{"compound": "trigonal intermetallic YCuAl", "space_group": "P31m, #157", "method": "r²SCAN+SOC", "average DOS within approximately ±0.4 eV of the Fermi level [states/eV per atom]": 0.534}
{"compound": "InGa2AlAs4", "space_group": "Pmm2", "system": "neutral As vacancy (next to 2 Al and 2 In), 32-atom cell", "method": "r2SCAN meta-GGA", "total spin magnetic moment of the cell [Bohr magnetons]": 0.926, "largest on-site spin moment [Bohr magnetons]": 0.109}
{"compound": "monoclinic Pb₇STe₆", "space_group": "C2/m, #12", "system": "neutral vacant Pb site (site 3 of 4), 42-atom supercell, elemental reference states", "method": "PET-OMat-S (machine-learned potential)", "defect formation enthalpy ΔH_f [eV]": 1.2}
{"compound": "orthorhombic Ti₂MoWAg₆Al₆", "space_group": "Fmmm, #69", "method": "HSE06 hybrid DFT", "remark": "doubtful: it includes the strain energy of another functional's geometry", "formation enthalpy [eV atom⁻¹]": 0.2}
{"compound": "cubic intermetallic ZrPtNi₄", "space_group": "F-43m, #216", "method": "SevenNet-l3i5 (machine-learned potential)", "formation enthalpy [eV atom⁻¹]": -0.5}
{"compound": "ZrS (zirconium sulfide)", "system": "film, in (100) orientation,, approximately 9 Å thick", "method": "HISS", "work function φ [eV]": 3.1}
{"compound": "tetragonal CdSn₄Te₅ (cadmium tin telluride)", "space_group": "I4/mmm, #139", "system": "neutral vacant Te site (next to 1 Cd and 5 Sn), 50-atom supercell", "method": "HSE06 hybrid DFT", "average DOS within approximately ±0.4 eV of the Fermi level [states/eV per atom]": 0.134}
{"compound": "monoclinic BiInSb₂Te₆", "space_group": "Cm, #8", "system": "Br dopant on a Te site (site 3 of 6), 1-in-18 replacement", "method": "r²SCAN+D3(BJ)", "substitutional energy [eV]": -0.3}
{"compound": "tetragonal intermetallic Fe₃Ni", "space_group": "I4/mmm, #139", "system": "Cu dopant on a Fe site (site 1 of 2), 1-in-27 replacement", "method": "SOGGA", "remark": "doubtful: it includes the strain energy of another functional's geometry", "substitutional energy [eV]": -0.1}
{"compound": "RbScTe2", "space_group": "P63/mmc", "method": "r2SCAN meta-GGA", "formation enthalpy [eV atom⁻¹]": -1.5}
{"compound": "monoclinic Ag₂Al₂SSe₃", "space_group": "C2, #5", "method": "MACE-MPA-0 (machine-learned potential)", "formation enthalpy [eV atom⁻¹]": -0.7}
{"compound": "RuS", "system": "neutral S vacancy in a sheet, 36-atom cell", "method": "DFT (PBEsol)", "average DOS within approximately ±0.4 eV of the Fermi level [states/eV per atom]": 0.512}
{"compound": "cubic Ba₂P (barium phosphide)", "space_group": "Fd-3m, #227", "system": "(1 1 0) surface, 11.6 Å slab", "method": "r²SCAN+D3(BJ)-ATM+SOC", "work function φ [eV]": 2.2}
{"compound": "monoclinic Sc₅Ga₂N₇ (scandium gallium nitride)", "space_group": "C2/m, #12", "system": "neutral vacant Ga site, 42-atom supercell, elemental reference states", "method": "mBEEF", "remark": "doubtful: it includes the strain energy of another functional's geometry", "defect formation enthalpy ΔH_f [eV]": 5.1}
{"compound": "cubic Ba₃Nb₄O₁₂ (barium niobium oxide)", "space_group": "Im-3m, #229", "method": "PBEsol+DMFT", "maximum PM-phase persistent d-shell moment [Bohr magnetons]": 0.120, "max. d-shell μ_inst [Bohr magnetons]": 1.420}
{"compound": "monoclinic Zn₃Mo₂O₉ (zinc molybdenum oxide)", "space_group": "P2₁/m, #11", "method": "r2SCAN meta-GGA", "a-axis lattice constant [Å]": 7.765, "cell length b [Å]": 7.114, "c lattice constant [Å]": 8.377, "conventional-cell β [°]": 117.4, "experimental value": "a = 7.757, b = 7.132, c = 8.37 Å (diffraction, on the paper's own axes)"}